DFT results

Calculations on orthorhombic CN6O (Pnma, orthorhombic) (pressurized to 8 GPa) with rVV10 yield a mean atomic volume of 10.2 A^3/atom. Experimentally, CN6O (Pnma) at ambient pressure has a volume of 13.58 Å³/atom (150 K, diffraction).
With PET-OMat-S (machine-learned potential), we obtain for orthorhombic Zr-Nb-Co compound Zr2NbCo2 (Immm, orthorhombic) (remark: without LO-TO splitting) a top zone-centre optical mode of 236 cm⁻¹.
Calculations on cubic Ti-Ag-In compound TiAg2In (Fm-3m, cubic) with HSE06 yield a calculated band gap of 0.00 eV.
With HSE06, we obtain for orthorhombic francium silver bromide Fr4AgBr3 (Cmmm, orthorhombic) a lowest zone-center optical phonon frequency (negative if imaginary) of 19.18 cm⁻¹.
With PBEsol, we obtain for trigonal GaAl5N4P2 (P3m1, trigonal) a lowest zone-center optical phonon frequency (negative if imaginary) of 60.54 cm⁻¹.
Calculations on trigonal Cd2PbS2Te (P3m1, trigonal) with HSE06 yield an average electron effective mass of 0.30 m_0.
With r2SCAN, we obtain for LaNbO4 (I41/a) (+1.6% biaxial strain in the (001) plane) a lowest zone-center optical phonon frequency (negative if imaginary) of 98.49 cm⁻¹, a mean high-frequency relative permittivity of 4.307, a long-wavelength refractive index n_∞ averaged over polarisation directions of 2.075 and a Δn (n_e − n_o) of -0.057. Experimentally, unstrained LaNbO4 (C2/c) has a refractive index of 2.087 (at 589 nm, least principal value).
Calculations on hexagonal aluminum nickel phosphide AlNiP (P6_3/mmc, hexagonal) with SevenNet-l3i5 (machine-learned potential) (remark: without LO-TO splitting) yield a top zone-centre optical mode of 457 cm⁻¹.